Simulation summary

According to r2SCAN meta-GGA, Al2Cu in Immm has a density of states within about 0.2 eV of the Fermi energy of 0.326 states/eV per atom and a mean magnitude of the group velocity on the Fermi surface of 11.17 10⁵ m/s.

According to AM05, SnZn2O3 in I4/mmm has a density of states within about 0.2 eV of the Fermi energy of 0.115 states/eV per atom.

At the WC level, A15 Nb₃Sb (6 GPa) (remark: doubtful) shows a density of states within about 0.2 eV of the Fermi energy of 0.458 states/eV per atom.

According to WC, CMo₂N₂Zr in P3m1 (keeping the Hf₂ZrCN₂ lattice) has a density of states within about 0.2 eV of the Fermi energy of 0.667 states/eV per atom.

At the DFT (PBEsol) level, AgIn3 in P-6m2 shows a density of states within about 0.2 eV of the Fermi energy of 0.389 states/eV per atom, a direction-averaged Drude plasma frequency of 8.620 eV, an in-plane Drude plasma frequency of 8.614 eV, an unscreened plasma frequency along c of 8.634 eV, a (ρλ)_avg over directions of 8.781 10⁻¹⁶ Ω m² and an ab-plane ρ × λ of 8.676 10⁻¹⁶ Ω m².

At the LAK level, Al₃W₂ in I4/mmm shows a density of states within about 0.2 eV of the Fermi energy of 0.384 states/eV per atom.

According to DFT-LDA, Ga₂Y in P6/mmm has a density of states within about 0.2 eV of the Fermi energy of 0.444 states/eV per atom and a mean magnitude of the group velocity on the Fermi surface of 5.989 10⁵ m/s.

According to DFT (PBEsol), AuPdSbSn in P3m1 has a density of states within about 0.2 eV of the Fermi energy of 0.388 states/eV per atom, a mean magnitude of the group velocity on the Fermi surface of 8.746 10⁵ m/s, a polycrystalline shear modulus in the Voigt-Reuss-Hill approximation of 30.05 GPa, a Hill-averaged Young's modulus of 82.37 GPa, an elastic stiffness c11 of 137.6 GPa and an elastic stiffness c12 of 96.33 GPa.

According to LAK, A15 IrV₃ in Pm-3n has a density of states within about 0.2 eV of the Fermi energy of 0.439 states/eV per atom.

According to r2SCAN meta-GGA, Hf2CN in P-3m1 has a density of states within about 0.2 eV of the Fermi energy of 0.269 states/eV per atom, a mean magnitude of the group velocity on the Fermi surface of 5.838 10⁵ m/s, a direction-averaged Drude plasma frequency of 4.596 eV, an in-plane Drude plasma frequency of 3.846 eV, an unscreened plasma frequency along c of 5.811 eV and a (ρλ)_avg over directions of 14.28 10⁻¹⁶ Ω m².

At the r2SCAN meta-GGA level, CHfN₃Ti₃ in P4mm shows a density of states within about 0.2 eV of the Fermi energy of 0.349 states/eV per atom.

According to DFT (PBEsol), TiPt2 in Cmmm (on the lattice of TiAl2) has a density of states within about 0.2 eV of the Fermi energy of 0.887 states/eV per atom, a spin polarization around the Fermi energy of 22.51 % and a highest spin moment of any atom of 0.319 μB.

According to DFT (PBE), HfN in P6₃/mmc has a density of states within about 0.2 eV of the Fermi energy of 0.262 states/eV per atom.

At the DFT-LDA level, NiCoSi2 in P4/mmm shows a density of states within about 0.2 eV of the Fermi energy of 0.515 states/eV per atom and a mean magnitude of the group velocity on the Fermi surface of 3.995 10⁵ m/s.

According to DFT (PBE), alpha-NiS in P63/mmc has a density of states within about 0.2 eV of the Fermi energy of 0.674 states/eV per atom, a polycrystalline shear modulus in the Voigt-Reuss-Hill approximation of 22.97 GPa, a Hill-averaged Young's modulus of 65.28 GPa, an elastic stiffness c11 of 177.7 GPa, an elastic stiffness c12 of 128.0 GPa and an elastic stiffness c13 of 103.4 GPa.

According to DFT (PBEsol), B19 IrW in Pmma ((001) biaxial strain, ε = +0.75%) has a density of states within about 0.2 eV of the Fermi energy of 0.604 states/eV per atom, a mean magnitude of the group velocity on the Fermi surface of 5.891 10⁵ m/s, a direction-averaged Drude plasma frequency of 6.626 eV, a (ρλ)_avg over directions of 7.449 10⁻¹⁶ Ω m², an E(ε) − E(0) of 3.845 meV/atom and an average in-plane stress (tensile positive) of 5.557 GPa.

According to DFT (PBEsol), SiZr in Pnma (keeping the TiSi lattice) has a density of states within about 0.2 eV of the Fermi energy of 0.223 states/eV per atom.

According to vdW-DF-C09, L12 Pt3In in Pm-3m has a density of states within about 0.2 eV of the Fermi energy of 0.757 states/eV per atom and a mean magnitude of the group velocity on the Fermi surface of 3.911 10⁵ m/s.

At the DFT-LDA level, epsilon-NTi₂ in P4₂/mnm shows a density of states within about 0.2 eV of the Fermi energy of 0.474 states/eV per atom.

At the r2SCAN meta-GGA level, SZr in P4/nmm (+2.25% shear deformation between [100] and [001]) (remark: doubtful: the cells may differ in a second way, such as a distortion that only some of them made, so their differences needn't come from the stated change) shows a density of states within about 0.2 eV of the Fermi energy of 0.503 states/eV per atom, a mean magnitude of the group velocity on the Fermi surface of 4.669 10⁵ m/s, a direction-averaged Drude plasma frequency of 4.743 eV, a (ρλ)_avg over directions of 13.37 10⁻¹⁶ Ω m², an E(ε) − E(0) of -4.431 meV/atom and a shear stress of -0.448 GPa.

At the DFT (PBE) level, CdIrSi3 in I4mm shows a density of states within about 0.2 eV of the Fermi energy of 0.384 states/eV per atom.

At the DFT (PBE) level, LiO₂Ti in I4₁/amd shows a density of states within about 0.2 eV of the Fermi energy of 0.325 states/eV per atom.

According to DFT (PBEsol), PdS₃Sr₂ in Immm has a density of states within about 0.2 eV of the Fermi energy of 0.382 states/eV per atom.

At the DFT (PBEsol) level, V in Im-3m (+0.5% uniaxial strain along [001]) shows a density of states within about 0.2 eV of the Fermi energy of 1.710 states/eV per atom, a mean magnitude of the group velocity on the Fermi surface of 4.091 10⁵ m/s, a direction-averaged Drude plasma frequency of 8.402 eV, an in-plane Drude plasma frequency of 8.419 eV, an unscreened plasma frequency along c of 8.368 eV and a (ρλ)_avg over directions of 3.383 10⁻¹⁶ Ω m². When unstrained V (Im-3m) is measured, the plasma energy is 4.9 eV (295 K, Drude fit) and the plasma energy is 5.2 eV.